| crystal | space group | case | functional | volume per atom [Å³ per atom] | experiment |
|---|---|---|---|---|---|
| ordered K$_{0.5}$Na$_{0.5}$HTe | Pm | - | MACE-MPA-0 (machine-learned potential) | 28.7 | - |
| tetragonal trizinc diphosphide | - | +3% (100) biaxial strain | PET-OMat-S (machine-learned potential) | 19.7 | unstrained Zn3P2 (P42/nmc): volume = 18.59 Å³/atom (diffraction) |